Task: estimate the SevenNet-l3i5 (machine-learned potential) result for α-CsCl.
Answer: volume 37.5 Å³/atom
Measurements on it find a volume of 34.84 Å³/atom (diffraction).

Task: estimate the PBEsol result for scheelite-type BaWO$_4$.
Answer: volume 16.6 Å³/atom

Task: estimate the PBEsol result for WVGe$_2$Si$_2$ in #99.
Answer: volume 13.8 Å³/atom

Q: What does r2SCAN+D3(BJ) give for ordered MoS$_{0.25}$Se$_{1.75}$ in #156 (biaxial ε$_∥$ = +1%, (0001) plane)?
A: The volume is 20.4 Å³/atom.

Task: estimate the PBE result for GeSi$_2$N$_4$ in #6 (biaxial ε$_∥$ = +1.6%, (001) plane).
Answer: volume 11.5 Å³/atom

Q: What does PBEsol give for NbWMo$_2$ in #6 (biaxial ε$_∥$ = -1%, (001) plane)?
A: The volume is 15.7 Å³/atom.

Task: estimate the PET-OMat-S (machine-learned potential) result for SrSnO3 in Imma.
Answer: volume 13.8 Å³/atom
Experimentally, SrSnO3 (Pnma) has a volume of 13.13 Å³/atom (diffraction).

Q: What does r2SCAN give for Ge$_3$S$_2$Se in #164?
A: The volume is 20.5 Å³/atom.

Task: estimate the PBE result for CuGaBiI in #186.
Answer: volume 31.5 Å³/atom

Task: estimate the PET-MAD-S 1.6 (machine-learned potential) result for AuInO2 in R-3m (-2% uniaxial strain along [11-20]).
Answer: volume 14.6 Å³/atom

Q: What does r2SCAN give for Hf$_3$CN$_2$ in #12 (C2/m configuration, 44% heteroatomic pairs)?
A: The volume is 11.8 Å³/atom.

Task: estimate the PBEsol result for MgZn$_2$O$_3$ in #156 (pressure: 16 GPa).
Answer: volume 10.7 Å³/atom

Q: What does SevenNet-l3i5 (machine-learned potential) give for LaYO$_3$ in #156?
A: The volume is 15.3 Å³/atom.

Task: estimate the GFN1-xTB (tight binding) result for W2Mo2S7Se in Pm (remark: doubtful: it relaxed to a cell whose proportions differ from the given one's by over 8%).
Answer: volume 17.5 Å³/atom

Task: estimate the PBE result for LiHS in #26.
Answer: volume 16.0 Å³/atom
Experiment gives it a volume of 15.81 Å³/atom (diffraction).

Task: estimate the PBEsol result for ordered CdS$_{0.5}$Te$_{0.5}$ in #166.
Answer: volume 23.3 Å³/atom

Task: estimate the rev-vdW-DF2 result for InGe$_2$SbTe$_5$ in #156.
Answer: volume 29.6 Å³/atom

Task: estimate the PBE result for Ge$_2$SiC in #25.
Answer: volume 16.3 Å³/atom

Q: What does LDA give for ordered Sc$_{0.75}$Al$_{0.25}$N in #139?
A: The volume is 10.3 Å³/atom.

Q: What does PBEsol give for Nb$_2$CN in #166?
A: The volume is 10.8 Å³/atom.

Q: What does SevenNet-l3i5 (machine-learned potential) give for BaBiO$_2$Br in #107?
A: The volume is 24.0 Å³/atom.

Task: estimate the PBEsol result for alpha-hexacelsian (BaAl$_2$Si$_2$O$_8$).
Answer: volume 14.6 Å³/atom
In experiments on BaAl2Si2O8 (P21/c), the volume is 14.31 Å³/atom (diffraction).

Task: estimate the PBEsol result for SrZrCo$_4$Ge$_4$ in #12 (biaxial ε$_∥$ = +1.5%, (010) plane).
Answer: volume 15.6 Å³/atom

Q: What does PBEsol give for MgNi$_2$Si in #194?
A: The volume is 13.1 Å³/atom.

Q: What does r2SCAN give for HfMo5CN5 in P3m1 (-4.5% biaxial strain in the (11-20) plane)?
A: The volume is 9.8 Å³/atom.

Q: What does PBEsol give for Cs$_4$LiFeBr$_8$ in #123 (biaxial ε$_∥$ = +1.5%, (001) plane)?
A: The volume is 43.3 Å³/atom.

Task: estimate the PBE result for Na$_2$CuInP$_2$ in #115.
Answer: volume 20.3 Å³/atom

Task: estimate the PET-OMat-S (machine-learned potential) result for HfMoCN in #156 (biaxial ε$_∥$ = -1.5%, (0001) plane).
Answer: volume 10.7 Å³/atom

Task: estimate the SCAN result for HfSiO$_4$ in #115 (pressure: 20 GPa).
Answer: volume 9.0 Å³/atom
Measurements on HfSiO4 (I41/amd) at ambient pressure find a volume of 10.73 Å³/atom (diffraction).

Task: estimate the r2SCAN result for ordered Mg$_{0.125}$Cd$_{0.875}$S$_{0.75}$Se$_{0.25}$ in #156.
Answer: volume 26.0 Å³/atom

Q: What does PBE give for TiNbMoN$_3$ in #44?
A: The volume is 10.2 Å³/atom.

Q: What does LDA give for GeSb$_2$S$_4$ in #119?
A: The volume is 22.1 Å³/atom.